Computed values

At the GW (G0W0@PBE) level, cubic perovskite PbSnO3 shows a computed smallest direct gap of 3.278 eV. Measurements on PbSnO3 (Fd-3m) find a band gap of 2.8 eV (powder, UV-vis diffuse reflectance). According to SevenNet-0 (machine-learned potential), tetragonal HfTiCu2Ge2 (hafnium titanium copper germanide) (I4mm) (+3.6% biaxial strain parallel to (110)) has a volume of 16.5 Å³ per atom. At the DFT-PBEsol level, monoclinic Ti3Nb2Cr3N8 (titanium niobium chromium nitride) (Pm) shows a lattice constant a of 5.217 Å, a lattice constant b of 2.989 Å, a lattice constant c of 9.685 Å, a density of 6.682 g/cm³, a mean distance to the nearest neighbour of 2.067 Å and a β of the conventional cell of 100.5 °. At the DFT-PBE level, trigonal MgSnN2 (magnesium tin nitride) (P3m1) (remark: doubtful) shows a shear modulus (Hill average) of 56.87 GPa, a Young's modulus (Hill average) of 146.3 GPa, an elastic constant C11 of 204.6 GPa, an elastic constant C12 of 86.15 GPa, an elastic constant C13 of 63.01 GPa and an elastic constant C33 of 194.1 GPa. According to SCAN, cubic perovskite PbTiO3 (relaxed from Pmmm) has an energy relative to the P4mm structure of 21.74 meV/atom. According to PET-OMat-S (machine-learned potential), hexagonal TiMoN2 (titanium molybdenum nitride) (P-6) (+2% [11-20] uniaxial strain, lateral dimensions fixed) has an energy relative to the unstrained cell of 5.521 meV/atom and a uniaxial stress, positive in tension of 8.214 GPa. According to DFT-PBE, cubic Sc-La compound Sc2La (Fd-3m) has a density of 4.142 g/cm³, a mean distance to the nearest neighbour of 3.373 Å, a lattice constant a of 9.020 Å and a mean distance from the Sc site to its 6 nearest neighbours of 3.189 Å. According to DFT-PBEsol, orthorhombic Ca2ZrSnO6 (calcium zirconium tin oxide) (Amm2) has a volume of 13.6 Å³ per atom.